DFT results

Crystal	Symmetry	Case	Theory	Remark	Result	observed
Ag₇Pt₃	Pmm2	(110) face, 4.6 Å film	r2SCAN	-	mean distance to the nearest neighbour 2.753 Å; distance between the film's outermost nuclei 2.673 Å; shortest distance between two atoms 2.602 Å	-
ZrCo₂Ge₂	I4/mmm	-	PBEsol	-	volume 14.2 Å³ per atom	-
ZrGeO4	I41/a	-	MS-PBEl	-	calculated widest gap near the Fermi level 4.389 eV; calculated gap between filled and empty levels 4.389 eV	-
wurtzite InP	-	Ir substitutional on In, 1 in 18	mTASK	doubtful	net spin moment of the cell 0.500 μB; largest spin moment on one atom 0.234 μB	-
alpha-SnO	P4/nmm	Tl substitutional on Sn, 12.5% Tl	LDA	-	density of states within about 0.4 eV of the Fermi level 0.114 states/eV per atom	-
Zr2Sn	-	(100) film, about 8 Å thick, with Pb for the outermost Sn	PBEsol	-	density of states within about 0.2 eV of the Fermi level 1.298 states/eV per atom	-
AlGaIrCa	R3m	-	r2SCAN+SOC	-	density of states within about 0.2 eV of the Fermi level 0.356 states/eV per atom; mean Fermi velocity 5.873 10⁵ m/s	-
Zn₂PdF₆	P3̄1m	neutral H at an interstitial site, 27-atom cell, from the pure elements	PBEsol	doubtful: a missing or small moment may come from starting with too little spin, or none	formation energy -0.45 eV	-
WFr₂Br₆	-	(111) film, about 12 Å thick (on the ordered crystal's own axes)	PBEsol	-	calculated band gap 0.00 eV	-
Ga₂IrRuSr	I4̄m2	-	r2SCAN+SOC	doubtful: it includes the strain energy of another functional's geometry	formation energy -0.45 eV per atom	-
InAlCu₄Sc₆	I4/mmm	-	BLYP	doubtful: it includes the strain energy of another functional's geometry	energy of mixing from Sc3Cu2Al and Sc3Cu2In in the P4/mmm structure 7.021 meV/atom	-
GaAg₂SrSi	I4mm	-	vdW-DF2	doubtful: it includes the strain energy of another functional's geometry	formation energy -0.17 eV per atom	-
MgY2Ag5	I4/mmm	-	r2SCAN	-	density of states within about 0.4 eV of the Fermi level 0.498 states/eV per atom	-
Y₃Ge₂	P4/mbm	(100) face, 3.8 Å film	GAM	-	work function 3.01 eV	-
Ir₆TiMg₅	Immm	(001) face, 6.5 Å film	HSE06	doubtful: it includes the strain energy of another functional's geometry	surface energy 1.94 J/m²	-
VTiHf₂N₄	R3̄m	(112̄0) face, 4.6 Å film	r2SCAN	-	density of states within about 0.2 eV of the Fermi level 0.604 states/eV per atom	-
Al₂CuTi₆	P6̄2m	-	PBEsol	-	elastic Debye temperature 484.0 K	-
hexagonal Ga₂S₃	-	C substitutional on S (site 3 of 3), 1 in 18	DD-r2SCANH	-	calculated widest gap near the Fermi level 3.266 eV; calculated gap between filled and empty levels 3.266 eV; net spin moment of the cell 2 μB; largest spin moment on one atom 1.139 μB	undoped Ga2S3 (α, monoclinic, Cc): optical gap = 3.44 eV
Pb₂RuKO₆	P2₁/c	-	r2SCAN	doubtful	calculated band gap 0.00 eV	-
WNiO₄	P2₁/c	(001) face, 5.0 Å film	PBEsol	-	electron affinity 5.71 eV	-
Bi₈Ni₃La₄	P4̄m2	Pb substitutional on Bi (site 2 of 4), 1 in 16	LDA	-	density of states within about 0.4 eV of the Fermi level 0.685 states/eV per atom	-
ZnSrB₂O₅	C2	neutral Zn interstitial, 27-atom cell, from the pure elements	LAK	doubtful: it includes the strain energy of another functional's geometry	formation energy 2.65 eV	-
SrCuO2	Cmcm	Mo substituting for Cu, 1 in 8	BEEF-vdW	doubtful: it includes the strain energy of another functional's geometry	substitution energy -0.89 eV	-
Sn₃La₄Sr₂O₂	I4/mmm	(101) face, 14.5 Å film	MACE-MPA-0 (machine-learned potential)	-	surface energy 0.68 J/m²	-
SnGe₅SeTe₅	P1	-	HSE06	-	calculated widest gap near the Fermi level 0.757 eV; calculated gap between filled and empty levels 0.757 eV	-
Si2N2O	Cmc21	-	TM	doubtful: it includes the strain energy of another functional's geometry	formation energy -1.72 eV per atom	formation enthalpy = -888 kJ/mol, or -1.84 eV/atom (powder, 298.15 K, Knudsen-cell mass spectrometry)
Al₂CuNi	R3m	(112̄0) face, 5.5 Å film	HSE06	doubtful: it includes the strain energy of another functional's geometry	surface energy 1.32 J/m²	-
Zn₅Cd₂S₇	R3m	neutral Zn vacancy (site 1 of 5), 42-atom cell	r2SCAN+D4	-	calculated widest gap near the Fermi level 2.052 eV; calculated gap between filled and empty levels 0.000 eV	-
W₂VSi₆	Immm	(010) face, 7.8 Å film	r2SCAN+rVV10	doubtful: it includes the strain energy of another functional's geometry	surface energy 2.79 J/m²	-
In₃Au	-	(100) film, about 10 Å thick, with Cu for the outermost In	r2SCAN	doubtful: the cells may differ in a second way, such as a distortion that only some of them made, so their differences needn't come from the stated change	work function 4.30 eV	-
ZrTaTiWC4	Cm	-	PET-OMat-S (machine-learned potential)	-	transverse speed of sound in a polycrystal 4.170 km/s; elastic Debye temperature 615.7 K	-
chalcopyrite CuBSe₂	-	Fe substitutional on Cu, 1 in 8	r2SCAN+rVV10	-	net spin moment of the cell 3 μB; largest spin moment on one atom 2.676 μB	-